Compound & Symmetry & System & measured & Method & Remark & Volume [Å³/atom] \\
\hline
Ca2BiTaO6 & Pmm2 & - & - & DFT-PBEsol & - & 16.4 \\
orthorhombic AlAsNi₂ & No. 26 & - & - & AM05 & - & 13.0 \\
tetragonal BW₂ & No. 140 & - & volume = 12.26 Å³/atom (diffraction) & SevenNet-l3i5 (machine-learned potential) & - & 12.5 \\
rhombohedral Br₃CsGe & - & - & - & DFT-PBE & - & 38.8 \\
orthorhombic CuGe₂Ir & No. 58 & - & - & RPBE & - & 16.6 \\
AgSn & P3m1 & - & - & rSCAN & - & 22.2 \\
Ni2CuSn & Fm-3m & - & volume = 13.05 Å³/atom (diffraction) & optB88-vdW & - & 13.6 \\
tetragonal Ba₂BiO₆Ta & No. 123 & - & - & DFT-PBEsol & - & 15.6 \\
InAlPSb & P3m1 & - & - & DFT-PBEsol & - & 27.2 \\
rhombohedral CHfSnW & No. 160 & - & - & DFT-PBEsol & - & 15.8 \\
tetragonal CdMoS₆Sr₂ & No. 87 & - & - & PET-OMat-S (machine-learned potential) & - & 22.9 \\
tetragonal ordered Ge₀.₂₅Si₀.₇₅ & No. 115 & - & - & DFT-PBEsol & - & 20.8 \\
rhombohedral ordered CoSi₀.₂₅Ge₀.₇₅ & No. 146 & - & - & PET-OMat-S (machine-learned potential) & - & 12.1 \\
trigonal AlGaSSe & No. 156 & +1.2% biaxial strain in the (0001) plane & - & r2SCAN+D3(BJ) & - & 23.6 \\
GeSi5N8 & I-4 & - & - & DFT-PBE & - & 10.1 \\
orthorhombic MoO₉Se₂ & No. 65 & at 9 GPa & - & DFT-PBEsol & - & 12.3 \\
SnGe3O8 & P2 & - & - & optB88-vdW & - & 10.3 \\
tetragonal Ca₃Cl₂Cu₂O₄ & No. 139 & +2.4% uniaxial strain along [001] & - & DFT-PBE & - & 15.3 \\
diamond (C) & - & - & volume = 5.67 Å³/atom (diffraction) & optB86b-vdW & - & 5.7 \\
Pt5Pd3Si8 & Pm & at 4.5 GPa & - & DFT-PBEsol & - & 14.4 \\
orthorhombic Cu₆GaPb & No. 25 & -2% uniaxial strain along [100] & - & optB88-vdW & - & 14.4 \\
triclinic FeO₅Zn₄ & No. 1 & - & - & PBE+U & - & 12.6 \\
calcite-type VBO3 & R-3c & - & volume = 8.64 Å³/atom (diffraction) & DFT-PBEsol & - & 8.8 \\
Sn5Ge3O8 & Cm & - & - & rVV10 & - & 17.4 \\
PtCuAl2 & P2/m & +1.5% biaxial strain in the (001) plane & - & EAM (force field) & doubtful: it relaxed to a cell whose proportions differ from the given one's by over 8% & 14.6 \\
RuO2 & Pa-3 & at 6 GPa & RuO2 (P42/mnm) at ambient pressure: volume = 10.45 Å³/atom (diffraction) & MACE-MPA-0 (machine-learned potential) & - & 9.8 \\
hexagonal AuPt & No. 187 & - & - & DFT-PBE & - & 16.9 \\
cubic GePb & No. 216 & - & - & DFT-PBEsol & - & 32.0 \\
trigonal Ag₂As₂Ce & No. 164 & -1% biaxial strain in the (10-10) plane & - & DFT-PBE & - & 22.1 \\
tetragonal Ga₂NiPt & No. 123 & - & - & DFT-PBE & - & 14.1 \\
B1 CHf & - & +1% biaxial strain in the (001) plane & - & DFT-PBEsol & - & 12.4 \\
tetragonal ordered W₀.₅Mo₀.₅O₃ & No. 99 & at 1.5 GPa & - & DFT (LDA) & - & 13.5 \\